DFT results

Sr2HfZrO6 (Fm-3m) / WC / mean atomic volume: 14 A^3/atom
B-Ta₂O₅ / SevenNet-0 (machine-learned potential) / mean atomic volume: 12 A^3/atom [experimental value: Ta2O5 (Pmmm): volume 12.73 Å³/atom (diffraction)]
Zn₄SnSiO₈ (F-43m, no. 216) / PBE+D3(BJ) / mean atomic volume: 11 A^3/atom
AuLi₅Cl₆ (R3, no. 146) / DFT-LDA / mean atomic volume: 20 A^3/atom
PdMnSbBi (P3m1, no. 156), -1.5% biaxial strain parallel to (0001) / PET-OMat-S (machine-learned potential) / mean atomic volume: 22 A^3/atom
4H-CdI₂ / DFT-LDA / mean atomic volume: 33 A^3/atom [experimental value: CdI2 (P3m1): volume 35.47 Å³/atom (diffraction)]
SbAgSn₂Al₂ (P-6m2, no. 187), at 3 gigapascals / DFT (PBE) / mean atomic volume: 22 A^3/atom
Cs₂MnNiI₆ (P-3m1, no. 164) / PET-OMat-S (machine-learned potential) / mean atomic volume: 41 A^3/atom